Simulation summary

HSE06 hybrid DFT run on CdSiO3 (space group R-3), under 2 GPa pressure finished: theoretical smallest direct gap = 4.137 eV [observed: CdSiO3 (P21/c) at ambient pressure: band gap = 5.1 eV (powder, 10 K, synchrotron UV-VUV luminescence excitation edge)]
revPBE run on AgCrS2 (silver chromium sulfide) (space group R3m) finished: magnetic moment = 0.7 μB/atom
DFT (PBE) run on MnS2 (manganese sulfide) (space group Pa-3) finished: magnetic moment = 0.3 μB/atom
EAM (force field) run on FeMo2 intermetallic (space group P-3m1), P-3m1 configuration, 67% heteroatomic pairs finished: energy relative to the P-3m1 order with 50% unlike pairs = -39.77 meV/atom
DFT (PBEsol) run on ordered Hf0.5Zr0.5Se3, two-dimensional crystal (remark: doubtful) finished: electron affinity = 5.0 eV
r2SCAN meta-GGA run on HfNbNO3 (space group P2_1), under biaxial strain of -1.5% in the (001) plane, other dimensions fixed finished: mean distance to the nearest neighbour = 1.994 Å, shortest distance from Nb to its first shell of neighbours = 1.925 Å, longest distance from Nb to its first shell of neighbours = 2.185 Å
r2SCAN meta-GGA run on HfSnO4 (hafnium tin oxide) (space group R-3m) finished: lattice constant a = 3.527 Å, lattice constant c = 18.02 Å, density = 9.268 g/cm³, mean distance to the nearest neighbour = 2.174 Å, shortest distance from Sn to another atom = 2.177 Å
DFT (PBEsol) run on ordered Sc0.6Al0.4N (space group R-3m) finished: theoretical smallest direct gap = 1.462 eV